DFT results

According to DFT-PBE, LiTl2GaF6 (Fm-3m) has a mean atomic volume of 14.7 Å³/atom.
According to DFT (r2SCAN), Na2ZnGe (Cmcm) has a mean atomic volume of 22.8 Å³/atom. In the lab, it shows a volume of 23.45 Å³/atom (167 K, diffraction).
At the DFT (r2SCAN) level, Rh14B5 (Cm) shows a mean atomic volume of 11.9 Å³/atom.
According to r2SCAN+rVV10, ordered Rb0.5Na2.5Bi (P3m1) has a mean atomic volume of 34.0 Å³/atom.